Calculated properties

With HSEsol, we obtain for tetragonal MoMn₂Al₅ in No. 139 (-4.5% uniaxial strain along [100], other dimensions held) a calculated band gap of 0.0 eV. With r²SCAN, we obtain for Fe2CoPd in Cmmm (+1.5% biaxial strain in the (001) plane) a magnetic moment of 2.0 μB per atom. Calculations on orthorhombic PdSn₄ in No. 68 with r²SCAN yield a density of states within about 0.2 eV of the Fermi level of 0.327 states/eV per atom. Calculations on a sheet of WMoS3Se (-1% uniaxial strain in its plane, at right angles to a shortest lattice vector) with HISS (remark: doubtful) yield an ionization energy of 6.5 eV. Calculations on trigonal Co₆NiTa₂V₂ in No. 156 with MACE-MPA-0 (machine-learned potential) yield a shear modulus (Hill average) of 68.64 GPa, a Young's modulus (Hill average) of 185.9 GPa, an elastic constant C11 of 328.7 GPa, an elastic constant C12 of 179.7 GPa, an elastic constant C13 of 129.1 GPa and an elastic constant C33 of 384.7 GPa. With r²SCANh, we obtain for trigonal In₂Al₄As₅Bi in No. 156 (-1.5% biaxial strain in the (0001) plane) a calculated smallest direct gap of 0.685 eV. Calculations on monoclinic Hf₂VS₄Te₂ in No. 8 with rev-vdW-DF2 yield a density of 6.028 g/cm³, a mean distance to the nearest neighbour of 2.536 Å, a lattice constant a of 14.02 Å, a lattice constant b of 3.572 Å, a lattice constant c of 9.406 Å and a β of the conventional cell of 112.3 °. Calculations on Hf6WSi in Pm-3 with PET-OMAD-S (machine-learned potential) yield a volume of 19 Å³ per atom. Calculations on CH3GeNO in Pnma (at 4 GPa) with LDA yield a calculated band gap of 4.7 eV. Calculations on inverse Heusler Mn2CoAl in F-43m (+1.8% shear strain between [110] and [001]) with GGA-PBEsol (remark: doubtful) yield a mean distance to the nearest neighbour of 2.420 Å, a shortest distance from Mn to its first shell of neighbours of 2.416 Å and a longest distance from Mn to its first shell of neighbours of 2.477 Å. Calculations on hexagonal BN in No. 187 (+2% uniaxial strain along [1-100]) with LDA (remark: doubtful) yield an electron effective mass of 0.76 electron masses. With HSE06+D3, we obtain for monoclinic ordered Al₀.₅Ga₀.₅Se in No. 8 a lattice constant a of 6.519 Å, a lattice constant b of 11.29 Å, a lattice constant c of 8.529 Å, a density of 4.181 g/cm³, a mean distance to the nearest neighbour of 2.436 Å and a β of the conventional cell of 104.8 °. Calculations on trigonal AuAgBr₆ in No. 149 with r²SCAN yield a density of 5.850 g/cm³, a mean distance to the nearest neighbour of 2.578 Å, a lattice constant a of 6.439 Å, a lattice constant c of 6.201 Å and a mean distance from the Br site to its 2 nearest neighbours of 2.654 Å. With GGA-PBEsol, we obtain for tetragonal Cs₂ScI₅ in No. 123 (+0.75% uniaxial strain along [001]) an electron effective mass of 2.28 electron masses. Calculations on triclinic C₈H₂₀Cu₂I₂N₄S₄ in No. 2 (at 2 GPa) with HSE06+D3 yield a longest distance from Cu to its first shell of neighbours of 2.281 Å and a change in volume of -11.21 %. With SevenNet-l3i5 (machine-learned potential), we obtain for orthorhombic Ti₂N₂S in No. 36 (-1% uniaxial strain along [001]) an energy relative to the unstrained cell of 0.257 meV/atom and a uniaxial stress, positive in tension of -0.446 GPa. With r²SCAN, we obtain for tetragonal ordered In₀.₂Sc₀.₈N in No. 87 (+0.75% biaxial strain in the (001) plane) a strain normal to the (001) plane of -0.487 %. With PET-OMat-S (machine-learned potential), we obtain for orthorhombic Ni₃GeSi₂ in No. 25 (+6.75% shear strain between [001] and [100]) (remark: doubtful) an energy relative to the unstrained cell of 16.59 meV/atom and a shear stress of 6.580 GPa. Calculations on Ti4ZrC4 in I4/m with N12 yield a calculated band gap of 0.0 eV. With HSE, we obtain for Cs6OS2 in P-3m1 (at 0.5 GPa) a volume of 36 Å³ per atom. Calculations on tetragonal RuCo₄Al₅ in No. 123 with PET-OMat-S (machine-learned potential) yield a volume of 12 Å³ per atom. With r²SCAN, we obtain for rhombohedral Ga₃AlBAs₅ in No. 160 a bulk modulus of 79 GPa. With rev-vdW-DF2, we obtain for cubic SbSe₂ in No. 205 a formation energy of 0.0 eV per atom. With GGA-PBEsol, we obtain for tetragonal Pd₆NiBi in No. 123 (-1% uniaxial strain along [001]) a lattice constant a of 3.993 Å, a lattice constant c of 7.624 Å, a density of 12.38 g/cm³, a mean distance to the nearest neighbour of 2.706 Å, a shortest distance from Pd to its first shell of neighbours of 2.667 Å and a longest distance from Pd to its first shell of neighbours of 2.857 Å. With GGA-PBEsol, we obtain for orthorhombic VW₃ in No. 71 a formation energy of -0.1 eV per atom. With SevenNet-l3i5 (machine-learned potential), we obtain for orthorhombic Ta₁₂RhAuSb₂ in No. 25 (+0.8% biaxial strain in the (001) plane) a volume of 18 Å³ per atom. Calculations on Ag4Y3SbO4S4 in I4mm with GGA-PBEsol yield a formation energy of -1.7 eV per atom. With LDA, we obtain for Ni a volume of 10 Å³ per atom. As measured, it has a volume of 10.94 Å³/atom (diffraction). With PBEsol+SOC, we obtain for tetragonal CrIr₂Ni₉ in No. 123 a calculated band gap of 0.0 eV. With GGA-PBEsol, we obtain for orthorhombic Li₂ZnGeSe₄ in No. 31 a hole mass (harmonic mean over directions) of 0.523 m_e. Calculations on monoclinic Co₂Ni₂IrAl₅ in No. 10 with LDA yield a magnetic moment of 0.0 μB per atom. With HSE, we obtain for trigonal CsScCdCl₆ in No. 149 a volume of 34 Å³ per atom.